DFT results

* BiHg2K2Sb [P-6m2], at 2 GPa: DFT (PBEsol) theoretical band gap 0.00 eV
* vacancy-ordered double perovskite SnK2Br6 [Fm-3m]: PBE0@PBE theoretical band gap 2.99 eV
* alpha-InCuSe2, at 2 GPa: DFT (r2SCAN) (remark: doubtful: the gap is so narrow that the bands may be crossed or inverted) theoretical band gap 0.11 eV [measured: InCuSe2 (chalcopyrite, I-42d) at ambient pressure: band gap = 1.04 eV (300 K)]
* Al2Ga6Te3Se3S2 [Pm], at 1.5 GPa: HSE06@PBE theoretical band gap 1.35 eV
* Cs2PtI6 [Fm-3m]: PBE0 theoretical band gap 1.90 eV [measured: optical gap = 1.3 eV (powder, UV-vis-NIR with integrating sphere)]
* ZrO2 [Pca21]: HSE06@PBE theoretical band gap 5.89 eV [measured: ZrO2 (monoclinic, P21/c): band gap = 5.83 eV (direct)]
* HfCaO2S [P4/mmm]: PBE0@PBE theoretical band gap 4.66 eV
* Al3P2As [P3m1]: GW (G₀W₀@PBE) theoretical band gap 1.99 eV
* dyscrasite (Ag3Sb) [Pmm2], under biaxial strain of +1.5% in the (001) plane: DFT (PBEsol) theoretical band gap 0.00 eV [measured: unstrained Ag3Sb (phase not stated): band gap = 0 eV (metallic, no gap)]
* AlCuMn6 [P4/mmm]: DFT (PBEsol) (remark: doubtful) theoretical band gap 0.00 eV
* GeTe, atomically thin sheet: DFT-LDA theoretical band gap 0.63 eV
* LuBiAl2O6 [P4/mmm], at 10 GPa: HSE06@PBE theoretical band gap 4.55 eV
* W4S3O5, sheet: PBE0@PBE theoretical band gap 2.84 eV
* KN3 [P4/mmm]: HSE06@PBE theoretical band gap 4.80 eV
* Cs2PtI3F3 [Fmm2]: optB88-vdW theoretical band gap 0.16 eV
* Ga2La [P6/mmm]: MS2 theoretical band gap 0.00 eV [measured: band gap = 0 eV (a metal, no gap)]
* Nb2Pd3Se8 [Pbam], under biaxial strain of -1% in the (001) plane: HSE06@PBE theoretical band gap 0.98 eV
* cubic Cs3AlF6 [Fm-3m], +1% uniaxial strain along [110], other dimensions held: PBE0@PBE theoretical band gap 9.51 eV
* AuI [P42/ncm], under biaxial strain of +3% in the (001) plane: PBE0 theoretical band gap 2.87 eV
* wurtzite InP: r2SCAN+D3(BJ) theoretical band gap 1.18 eV [measured: InP (P63mc): band gap = 1.42 eV (nanostructure, 300 K, photoluminescence)]
* Mo2WNb [Pm], +3% biaxial strain parallel to (001), zero out-of-plane strain: DFT (PBEsol) theoretical band gap 0.00 eV
* TiHfLaKO6 [Pmm2], under biaxial strain of +2.4% in the (100) plane: r2SCANh theoretical band gap 3.74 eV
* Ga3AlSb4 [P-43m], uniaxial [111] strain of -1.2%: DFT (PBEsol) (remark: doubtful: the gap is so narrow that the bands may be crossed or inverted) theoretical band gap 0.05 eV
* BiAuSe2 [P3m1]: HSE06+D3(BJ) theoretical band gap 0.00 eV